Computed values

AM05 run on cubic BeLa3PS4 (P-43m), (111) in-plane biaxial strain of +2.4% finished: computed minimum direct band gap = 1.534 eV
PBE0 run on 2H-tungsten ditelluride finished: computed minimum direct band gap = 2.176 eV
PBEsol run on orthorhombic Na4Au2SbAs (Amm2) finished: computed minimum direct band gap = 0.280 eV
HSE06@PBE run on tetragonal CsAgO (I4/mmm), relaxed from I4/mmm finished: computed minimum direct band gap = 2.904 eV
B3PW91 run on trigonal HfSSe (P-3m1), under 2 GPa pressure finished: computed minimum direct band gap = 2.029 eV
B3PW91 run on cubic ordered Si0.375Ge0.625 (P-43m) finished: computed minimum direct band gap = 1.517 eV
HSE06@PBE run on tetragonal ordered Sn0.1Si0.4Ge0.5 (I-4), under uniaxial strain of +1.6% in the [001] direction finished: computed minimum direct band gap = 1.642 eV
HSE06 run on orthorhombic BaSrHfZrO6 (Pmmm), using the BaSrHfTiO6 cell parameters finished: computed minimum direct band gap = 5.138 eV
PBE0 run on Sn3GeTe4 (R3m), +2.4% biaxial strain in the (10-10) plane, other dimensions held finished: computed minimum direct band gap = 1.010 eV
PBE run on hexagonal TiSiC2 (P6_3mc) finished: computed minimum direct band gap = 1.007 eV
r2SCAN+D3(BJ) run on trigonal In4TeSeS2 (P3m1) finished: computed minimum direct band gap = 0.616 eV
vdW-DF run on Si3N4 (P63/m), at 20 GPa, started as P63/m finished: computed minimum direct band gap = 4.883 eV; vs observed: Si3N4 (c (cubic), Fd-3m) at ambient pressure: band gap 4.8 eV
r2SCAN run on tetragonal BaCaZr2O6 (I-42m) finished: computed minimum direct band gap = 4.247 eV
PBE run on rhombohedral Li2TaAsO6 (R3), (0001) in-plane biaxial strain of -1.2% finished: computed minimum direct band gap = 3.227 eV
PBEsol run on hexagonal RbPb2PBr2 (P-6m2) finished: computed minimum direct band gap = 0.200 eV
PBEsol run on cubic ordered CsCl0.5Br0.5 (Fm-3m) finished: computed minimum direct band gap = 4.788 eV
HSE06@PBE run on monoclinic ordered Sn0.125Si0.875C (Pm) finished: computed minimum direct band gap = 2.473 eV
GLLB-SC run on trigonal ordered SnS1.5Se0.5 (P3m1) finished: computed minimum direct band gap = 2.070 eV
PBE0@PBE run on monoclinic YGaAl4N6 (Cm), (001) in-plane biaxial strain of +1%, no out-of-plane cell relaxation finished: computed minimum direct band gap = 4.613 eV
PBEsol run on rhombohedral scandium aluminate (R32), (10-10) in-plane biaxial strain of +1.5% finished: computed minimum direct band gap = 4.378 eV
GW (G0W0@PBE) run on tetragonal yttrium tantalate (P-4m2), under 6 GPa pressure finished: computed minimum direct band gap = 4.138 eV; vs observed: YTaO4 (C2/c) at ambient pressure: optical gap 5.0 eV (single crystal, absorption edge from Tauc plots of polarized transmittance)
PBE+U run on orthorhombic GeHfO3 (Amm2), using the GeTiO3 cell parameters finished: computed minimum direct band gap = 2.935 eV
HSE06@PBE run on tetragonal BaPbZr2O6 (P4/mmm) finished: computed minimum direct band gap = 5.081 eV
r2SCAN run on InGa2AlO6 (R3), +1% uniaxial strain along [1-100] finished: computed minimum direct band gap = 3.560 eV
LDA run on hexagonal ordered Si0.25Ge0.75 (P-6m2) finished: computed minimum direct band gap = 0.477 eV
PW91 run on wurtzite zinc oxide, (0001) in-plane biaxial strain of +3% finished: computed minimum direct band gap = 0.858 eV; vs observed: unstrained ZnO (P63mc): band gap 3.44 eV
HSE06@PBE run on tetragonal B2S2Te (I4_1md), under 1.5 GPa pressure finished: computed minimum direct band gap = 2.715 eV
HSE06@PBE run on α-gallium arsenate finished: computed minimum direct band gap = 4.989 eV
PBE run on trigonal ordered ZrS1.5Se0.5 (P3m1), using the Sn2S3Se cell parameters finished: computed minimum direct band gap = 1.014 eV
LDA run on InGaSSe, freestanding sheet finished: computed minimum direct band gap = 1.342 eV
LDA run on trigonal ordered In0.25Ga0.75Se (P3m1) finished: computed minimum direct band gap = 0.478 eV
PBE run on tetragonal K3TaO8 (I-42m) finished: computed minimum direct band gap = 3.401 eV